{"compound": "PaPoO", "space_group": "#129", "method": "r2SCAN+rVV10", "volume [Å³/atom]": 23}
{"compound": "TiCo2Al5", "space_group": "#139", "method": "r²SCAN", "volume [Å³/atom]": 14}
{"compound": "MgSiF6", "space_group": "#225", "method": "r²SCAN", "volume [Å³/atom]": 12}
{"compound": "Cr2AsN", "space_group": "#59", "method": "r²SCAN", "volume [Å³/atom]": 12}
{"compound": "Sc8Fe2Ag", "space_group": "#44", "method": "r²SCAN", "volume [Å³/atom]": 21}
{"compound": "VO2F", "space_group": "#57", "method": "r2SCAN+rVV10", "volume [Å³/atom]": 14}
{"compound": "AgAu3Sn3", "space_group": "#148", "method": "r²SCAN", "volume [Å³/atom]": 24}
{"compound": "La7Ni3", "space_group": "#186", "method": "r²SCAN", "volume [Å³/atom]": 28, "observed": "volume 28.83 Å³/atom (diffraction)"}